When PbZnSSe (R3m) is calculated with PBEsol, the atomic volume is 27.6 Å3/atom.
When orthorhombic Sn2ZrBa3O9 (Cmmm) (biaxial ε∥ = -1.5%, (001) plane) is calculated with PBE, the mean biaxial stress (tension positive) is -4.784 GPa.
When tetragonal TiScLa2O6 (P4/mmm) (under 8 GPa pressure) is calculated with PET-OMat-S (machine-learned potential), the atomic volume is 12.4 Å3/atom.
We ran HSE06 on a freestanding sheet of InYTe2Cl2 (biaxial strain ε∥ = +2.4%) and found that its calculated direct band gap is 2.734 eV.
We ran EDIP (force field) on 2H-SiC (P63mc) (biaxial ε∥ = +0.75%, (0001) plane) and found that its strain energy is 1.826 meV/atom and its mean biaxial stress (tension positive) is 3.735 GPa.
We ran r2SCAN on trigonal Ge3Sn (P3m1) (remark: without LO-TO splitting) and found that its highest phonon wavenumber at q = 0 (without LO–TO splitting) is 271 cm⁻¹.
We ran WC on monoclinic Ni2Co2GeSi3 (Pm) (biaxial ε∥ = +2.4%, (001) plane) and found that its atomic volume is 12.4 Å3/atom.
We ran MACE-MPA-0+D3(BJ) (machine-learned potential) on trigonal GaIn3Se3S (P3m1) and found that its bulk modulus B0 is 35 GPa.
We ran rSCAN on orthorhombic TiSiO4 (Cmmm) and found that its CBM effective mass is 0.91 m_e.
Measurements on NiCO3 (R-3c) find an ordered moment of 1.9 μB (for Ni, at 4.5 K, by neutron diffraction, on a powder). When rhombohedral NiCO3 (R-3c) ((0001)-plane biaxial strain: +1%, cell clamped out of plane) is calculated with PBE, the maximum spin magnetic moment on a single atom is 1.589 μB, the strain energy is 1.512 meV/atom and the mean biaxial stress (tension positive) is 3.436 GPa.
We ran PBE on trigonal Ag6TeSe5 (P3m1) (biaxial ε∥ = -1.5%, (0001) plane) and found that its length of lattice vector a is 4.366 Å, its cell parameter along the c axis is 19.20 Å, its theoretical density is 6.128 g/cm3, its mean nearest-neighbour distance is 2.560 Å, its d_min(Ag–first shell) is 2.558 Å and its maximum distance from Ag to its first-shell neighbors is 2.758 Å.
We ran PET-OMat-S (machine-learned potential) on In8As5Sb3 (Pmm2) (Pmm2 order with 38% unlike pairs) and found that its total energy with respect to the Pm-ordered phase is -2.884 meV/atom.
As measured, InAs (F-43m) has a volume of 27.79 Å³/atom (diffraction). When wurtzite InAs is calculated with GFN1-xTB (tight binding), the atomic volume is 28.1 Å3/atom.
When monoclinic NiCu2Co (Cm) (cell parameters taken from CoPt2Ni) is calculated with optB88-vdW, the magnetic moment per atom is 0.56 μB per atom.
When TaNbC2 (P3m1) is calculated with r2SCAN, the E_form is -0.60 eV per atom.
When Zr4PdPt3Si4 (Pm) is calculated with PBE, the E_form is -1.14 eV per atom.
We ran PBE on orthorhombic CaCO3 (Pnma) (-1% [001] uniaxial strain) (remark: doubtful) and found that its harmonic mean of the directional hole effective masses is 2.801 m_e.
We ran PBE0 on LuScO3 (R3m) (+3% uniaxial strain along [0001]) and found that its calculated direct band gap is 5.949 eV.
When trigonal Pd9Pt2Mn (P-3m1) is calculated with r2SCAN (remark: doubtful), the DOS within ~0.4 eV of EF is 1.026 states/eV per atom and the electron spin polarization in an energy window around EF is -26.80 %.
When orthorhombic WTiO5 (Pmn21) is calculated with PBEsol, the theoretical density is 5.644 g/cm3, the mean nearest-neighbour distance is 1.814 Å, the length of lattice vector a is 3.792 Å, the unit-cell parameter b is 3.852 Å, the cell parameter along the c axis is 12.56 Å and the mean distance between the titanium site and the 5 closest atoms is 1.955 Å.
We ran rigid-ion Morse (force field) on orthorhombic Ti2SnBaO7 (Imma) and found that its atomic volume is 12.5 Å3/atom.
We ran PBE on tetragonal Rb3CsF2Br2 (I4/mmm) and found that its atomic volume is 36.8 Å3/atom.
When a freestanding sheet of TiSe2 (cell parameters taken from TiS2) is calculated with LDA (remark: without LO-TO splitting), the highest phonon wavenumber at q = 0 (without LO–TO splitting) is 332 cm⁻¹.
We ran PBE+D3(BJ) on orthorhombic W2VTaS8 (Pmm2) and found that its magnetic moment per atom is 0.11 μB per atom.